First-principles data

| Compound | Symmetry | Method | Result | experiment |
|---|---|---|---|---|
| AgRuSbO₆ | C2/c | hybrid DFT (HSE06) | calculated Eg (direct) 1.31 eV | - |
| Rb₂TcI₂Cl₄ | I4/mmm | hybrid DFT (HSE06) | calculated Eg (direct) 2.61 eV | - |
| SrLaAgTe₃ | P2₁/m | hybrid DFT (HSE06) | calculated Eg (direct) 1.33 eV; calculated electronic band gap Eg with SOC included 1.14 eV; calculated minimum direct band gap with spin-orbit coupling 1.19 eV | - |
| SrFeIrO5 | P-1 | hybrid DFT (HSE06) | calculated Eg (direct) 1.49 eV | - |
| Ruddlesden-Popper Ba₄Zr₃S₁₀ | I4/mmm | GW (G0W0@r2SCAN) | calculated Eg (direct) 1.88 eV; Z factor at the valence band edge 0.74; spectral weight of the quasiparticle peak at the CBM 0.77; calculated electronic band gap Eg with SOC included 1.51 eV; calculated minimum direct band gap with spin-orbit coupling 1.83 eV | - |
| Na₂ScInSi₄O₁₂ | C2 | hybrid DFT (HSE06) | calculated Eg (direct) 6.35 eV; calculated electronic band gap Eg with SOC included 6.33 eV | - |
| RbLiBr₂ | Cmcm | hybrid DFT (HSE06) | calculated Eg (direct) 5.57 eV; calculated electronic band gap Eg with SOC included 5.48 eV | - |
| BaSrZnP₂ | Cmc2₁ | hybrid DFT (HSE06) | calculated Eg (direct) 1.49 eV; calculated electronic band gap Eg with SOC included 1.27 eV | - |
| K₃BiSc₂Se₆ | C2/m | hybrid DFT (HSE06) | calculated Eg (direct) 3.22 eV; calculated electronic band gap Eg with SOC included 2.54 eV; calculated minimum direct band gap with spin-orbit coupling 2.57 eV | - |
| CmIrH6 | R-3m | hybrid DFT (HSE06) | calculated Eg (direct) 3.10 eV; calculated electronic band gap Eg with SOC included 2.80 eV | - |
| BiZnInS4 | Imma | hybrid DFT (HSE06) | calculated Eg (direct) 2.25 eV; calculated electronic band gap Eg with SOC included 1.20 eV; calculated minimum direct band gap with spin-orbit coupling 2.23 eV | - |
| LiCeAgSe₃ | P2₁/m | hybrid DFT (HSE06) | calculated Eg (direct) 0.81 eV; calculated electronic band gap Eg with SOC included 0.64 eV; calculated minimum direct band gap with spin-orbit coupling 0.64 eV | - |
| C₈H₂O₄Br₄ | C2/m | hybrid DFT (HSE06) | calculated Eg (direct) 4.54 eV; calculated electronic band gap Eg with SOC included 4.39 eV | - |
| BaIn(BO₃)F₂ | P6₃/m | DFT (r2SCAN) | calculated Eg (direct) 4.88 eV | - |
| Ba₂PuO₂(AsO₄)₂ | C2/m | hybrid DFT (HSE06) | calculated Eg (direct) 3.48 eV | - |
| MgZnO₂ | Pmc2₁ | GW (G0W0@r2SCAN) | calculated Eg (direct) 4.71 eV; Z factor at the valence band edge 0.77; spectral weight of the quasiparticle peak at the CBM 0.84; calculated electronic band gap Eg with SOC included 4.70 eV; calculated minimum direct band gap with spin-orbit coupling 4.70 eV | Mg0.5Zn0.5O (alloy): band gap 4.5 eV (film, metastable solid solution); MgZnO2 (alloy, P63mc): band gap 4.5 eV (film) |
| CoSb2F12 | P-1 | hybrid DFT (HSE06) | calculated Eg (direct) 4.61 eV; calculated electronic band gap Eg with SOC included 4.61 eV | - |
| CsYbS₂ | R3̄m | hybrid DFT (HSE06) | calculated Eg (direct) 2.40 eV | - |
| Tl₂CuNiF₆ | P4/mmm | r2SCAN+U | calculated Eg (direct) 0.89 eV; calculated electronic band gap Eg with SOC included 0.88 eV | - |
| RbPdHBr₆ | P1̄ | hybrid DFT (HSE06) | calculated Eg (direct) 1.49 eV; calculated electronic band gap Eg with SOC included 1.36 eV | - |
| MgSi23 | Pm-3n | hybrid DFT (HSE06) | calculated Eg (direct) 0.14 eV; calculated electronic band gap Eg with SOC included 0.12 eV; calculated minimum direct band gap with spin-orbit coupling 0.12 eV | - |
| BaGa₂B₂O₇ | Cmcm | hybrid DFT (HSE06) | calculated Eg (direct) 6.06 eV; calculated electronic band gap Eg with SOC included 6.03 eV | - |
| C₈H₃ClO₃ | P1̄ | hybrid DFT (HSE06) | calculated Eg (direct) 3.63 eV; calculated electronic band gap Eg with SOC included 3.63 eV | - |
| Na₂Al₂SnS₆ | C2/m | hybrid DFT (HSE06) | calculated Eg (direct) 2.85 eV; calculated electronic band gap Eg with SOC included 2.63 eV; calculated minimum direct band gap with spin-orbit coupling 2.85 eV | - |